{"compound": "LaCuNiGe₂", "space_group": "P4/nmm, no. 129", "method": "r²SCAN+rVV10", "atomic volume [Å3/atom]": 17}
{"compound": "Au2Ag3Pd5Sn2", "space_group": "Cm", "method": "GGA-PBEsol", "atomic volume [Å3/atom]": 16}
{"compound": "Pb₅S₂SeTe₂", "space_group": "Imm2, no. 44", "method": "HSE06 hybrid DFT", "atomic volume [Å3/atom]": 30}
{"compound": "TaW₂Mo", "space_group": "F4̄3m, no. 216", "method": "PET-OMat-S (machine-learned potential)", "atomic volume [Å3/atom]": 16}
{"compound": "Mg₂B", "space_group": "P3̄m1, no. 164", "method": "r2SCAN meta-GGA", "atomic volume [Å3/atom]": 16}
{"compound": "BaAs2P", "space_group": "C2/m", "method": "HSE06 hybrid DFT", "atomic volume [Å3/atom]": 27}
{"compound": "gallium telluride", "space_group": "R3̄m, no. 166", "method": "r²SCAN+D3(BJ)", "atomic volume [Å3/atom]": 30, "experiment": "GaTe (C2/m): volume = 29.94 Å³/atom (diffraction)"}
{"compound": "Ce₂Br₅", "space_group": "P2₁/m, no. 11", "method": "r2SCAN meta-GGA", "atomic volume [Å3/atom]": 33}
{"compound": "MnIr₂Ni₆", "space_group": "P1̄, no. 2", "method": "PET-OMat-S (machine-learned potential)", "remark": "not the ground state", "atomic volume [Å3/atom]": 12}
{"compound": "Nb₂Ru₃Al", "space_group": "P4/mmm, no. 123", "method": "PET-OMat-S (machine-learned potential)", "atomic volume [Å3/atom]": 15}
{"compound": "Y₂ScIrGa₃SnGe", "space_group": "Pm, no. 6", "method": "PET-MAD-S 1.6 (machine-learned potential)", "atomic volume [Å3/atom]": 20}
{"compound": "tetragonal SrSnO3", "space_group": "I4/mcm", "method": "optB88-vdW", "atomic volume [Å3/atom]": 14, "experiment": "SrSnO3 (Pnma): volume = 13.13 Å³/atom (diffraction)"}
{"compound": "Zr3Ti2NbNi9", "space_group": "Cm", "method": "GGA-PBEsol", "atomic volume [Å3/atom]": 14}
{"compound": "Zr2TiS4Se2", "space_group": "Cm", "method": "PET-OMat-S+D3(BJ) (machine-learned potential)", "atomic volume [Å3/atom]": 22}
{"compound": "Ge₅Sn₂C", "space_group": "Cmm2, no. 35", "method": "PET-MAD-S 1.6 (machine-learned potential)", "atomic volume [Å3/atom]": 22}
{"compound": "Re₄CrSi₃", "space_group": "I4/mcm, no. 140", "method": "MACE-MPA-0 (machine-learned potential)", "atomic volume [Å3/atom]": 13}
{"compound": "Fe₂Pt₂PdNi₃", "space_group": "C2/m, no. 12", "method": "PET-OMat-S (machine-learned potential)", "atomic volume [Å3/atom]": 13}
{"compound": "Pd₄Au₇", "space_group": "P1̄, no. 2", "method": "SevenNet-l3i5 (machine-learned potential)", "atomic volume [Å3/atom]": 17}
{"compound": "K2CN2", "space_group": "C2/m", "method": "HSE06 hybrid DFT", "atomic volume [Å3/atom]": 18}
{"compound": "Au₂Cu₃InSn₆", "space_group": "R3̄, no. 148", "method": "PET-OMat-S (machine-learned potential)", "atomic volume [Å3/atom]": 22}
{"compound": "Cs₂CuAgO₂", "space_group": "Fmmm, no. 69", "method": "r2SCAN meta-GGA", "atomic volume [Å3/atom]": 26}
{"compound": "ZrCu₂Ga", "space_group": "P6₃/mmc, no. 194", "method": "GGA-PBEsol", "atomic volume [Å3/atom]": 15}
{"compound": "Rb₄O₈I₃Cl", "space_group": "Imm2, no. 44", "method": "HSE06 hybrid DFT", "atomic volume [Å3/atom]": 22}
{"compound": "Sc₂Co₃Au₄", "space_group": "Fmmm, no. 69", "method": "r2SCAN meta-GGA", "atomic volume [Å3/atom]": 16}
{"compound": "Hf3Zr2TiAg6", "space_group": "Cmm2", "method": "r²SCAN+SOC", "atomic volume [Å3/atom]": 19}
{"compound": "Cu₅NiSe₈", "space_group": "F4̄3m, no. 216", "method": "PET-OMat-S (machine-learned potential)", "atomic volume [Å3/atom]": 19}
{"compound": "K₃Ag₃SbAs", "space_group": "R3m, no. 160", "method": "vdW-DF3-opt2", "atomic volume [Å3/atom]": 29}
{"compound": "1T-platinum disulfide", "method": "rev-vdW-DF2", "atomic volume [Å3/atom]": 18, "experiment": "volume = 18.26 Å³/atom (diffraction)"}
{"compound": "Sc₃CuZn₂CdSi₂", "space_group": "Amm2, no. 38", "method": "r²SCAN-L", "atomic volume [Å3/atom]": 17}
{"compound": "ordered Sr₂Al₂.₅Ga₀.₅", "space_group": "Amm2, no. 38", "method": "PET-OMAD-S (machine-learned potential)", "atomic volume [Å3/atom]": 29}
{"compound": "LaPd2GeSb", "space_group": "P4/nmm", "method": "PET-OMat-S (machine-learned potential)", "atomic volume [Å3/atom]": 21}
{"compound": "Al₄Ga₃B₃P₈As₂", "space_group": "Cm, no. 8", "method": "MACE-MPA-0 (machine-learned potential)", "atomic volume [Å3/atom]": 18}